crystal & space group & case & functional & result & measured \\
\hline
CsPbI3 & P4/mbm & +1% biaxial strain in the (001) plane & PBE & lattice parameter a 8.927 Å; lattice constant c 6.479 Å; ρ 4.636 g cm⁻³; average nearest-neighbor distance 3.400 Å; shortest bond length from I to its first coordination sphere 3.240 Å; first-shell I bond distance (max.) 3.249 Å & unstrained CsPbI3 (β, tetragonal perovskite, P4/mbm): a = 8.827, c = 6.299 Å (high-temperature phase) \\
Au2Ni3Sn2 & C2/m & +0.75% uniaxial strain along [001] & PBE & lattice parameter a 11.97 Å; cell parameter along the b axis 4.050 Å; lattice constant c 5.322 Å; ρ 10.95 g cm⁻³; average nearest-neighbor distance 2.595 Å; shortest bond length from Ni to its first coordination sphere 2.583 Å & - \\
Cd3B2Pb3C2 & P-6m2 & - & PBE & lattice parameter a 3.982 Å; lattice constant c 14.59 Å; ρ 8.325 g cm⁻³; average nearest-neighbor distance 2.430 Å; shortest bond length from Pb to its first coordination sphere 2.299 Å; first-shell Pb bond distance (max.) 2.591 Å & - \\
NiPdSi2 & P21 & at 8 GPa & PBEsol & lattice parameter a 4.431 Å; cell parameter along the b axis 4.802 Å; lattice constant c 4.561 Å; ρ 7.581 g cm⁻³; average nearest-neighbor distance 2.375 Å; shortest bond length from Ni to its first coordination sphere 2.368 Å & - \\
hexagonal Mn2SeTe & P-6m2, no. 187 & +0.5% biaxial strain in the (11-20) plane & PBE & lattice parameter a 3.931 Å; lattice constant c 6.370 Å; ρ 6.192 g cm⁻³; average nearest-neighbor distance 2.733 Å; shortest bond length from Te to its first coordination sphere 2.832 Å; first-shell Te bond distance (max.) 2.840 Å & - \\
HfZrCN & R3m & - & r2SCAN & lattice parameter a 3.261 Å; lattice constant c 16.01 Å; ρ 9.996 g cm⁻³; average nearest-neighbor distance 2.293 Å & - \\
B2 ruthenium aluminide & Pm-3m, no. 221 & - & PBEsol & lattice parameter a 2.976 Å; ρ 8.064 g cm⁻³; average nearest-neighbor distance 2.578 Å; shortest bond length from Al to its first coordination sphere 2.578 Å; first-shell Al bond distance (max.) 2.578 Å & a = 2.992 Å (diffraction), density = 7.87 g/cm³ (CsCl type (B2), theoretical density) \\
hexagonal chromium disilicide & - & - & PBEsol & lattice parameter a 4.376 Å; lattice constant c 6.327 Å; ρ 5.136 g cm⁻³; average nearest-neighbor distance 2.458 Å & a = 4.428, c = 6.369 Å (hexagonal CrSi2 type, 300 K), density = 4980 kg/m³ (hexagonal) \\